Within GGA-PBEsol, orthorhombic HInO2 [Pmn21] (under uniaxial strain of +3% in the [001] direction, other dimensions fixed) is found to have a mean NN distance of 1.440 Å, a shortest O–neighbor distance in the first coordination shell of 1.068 Å and a maximum distance from O to its first-shell neighbors of 1.465 Å. tetragonal PbTiO3 (+2.4% isotropic strain within the (100) plane) was studied in GGA-PBE, where its volume per atom equals 14.5 Å³/atom. When unstrained PbTiO3 (P4mm) is measured, the volume is 12.63 Å³/atom (diffraction). trigonal MgZn5O6 [P3m1] (ε_biax = +2% in the (0001) plane, all other strains zero) was studied in GGA-PBEsol (remark: doubtful: the differences between the cells may be largely numerical noise or rounding), where its reciprocal of the direction-averaged inverse hole effective mass equals 0.545 m0. Within MACE-MPA-0 (machine-learned potential), tetragonal Mn5Co4Pd [P4/m] is found to have a softest optical mode frequency at q = 0 (negative if unstable) of 112.1 1/cm. Within GGA-PBEsol, orthorhombic Fe3Ni2 [Fmmm] (+1% isotropic strain within the (001) plane) is found to have an a-axis lattice constant of 3.074 Å, a cell length b of 3.795 Å, a unit-cell parameter c of 18.73 Å, a mass per unit volume of 8.659 g/cc, a mean NN distance of 2.402 Å and a shortest Fe–neighbor distance in the first coordination shell of 2.395 Å. Sn3S5Se [P3m1] (+0.75% biaxial strain in the (0001) plane) was studied in PBE+D3(BJ), where its volume per atom equals 23.2 Å³/atom. hexagonal WMoCo6 [P-6m2] (under 10 GPa) was studied in r²SCAN, where its net spin moment equals 0.35 Bohr magnetons per atom. Within r²SCAN, Zn2SSe [P3m1] is found to have a computed direct gap Eg,dir of 2.063 eV. Within GGA-PBE, rhombohedral CdZn2In2O6 [R3m] is found to have an electron effective mass of 0.11 m0. monoclinic Th2N2BrCl [P21/m] (-3% isotropic strain within the (001) plane) was studied in r2SCAN+rVV10, where its reciprocal of the direction-averaged inverse hole effective mass equals 1.213 m0, its strain energy equals 18.24 meV/atom and its mean in-plane stress (negative in compression) equals -5.088 GPa. monoclinic RuSTe [Cm] was studied in SevenNet-l3i5 (machine-learned potential), where its softest optical mode frequency at q = 0 (negative if unstable) equals 44.09 1/cm. Within r²SCAN, ZrTi4N5 [I4/m] is found to have an electronic density of states near the Fermi level (within about 0.2 eV) of 0.415 states/eV per atom.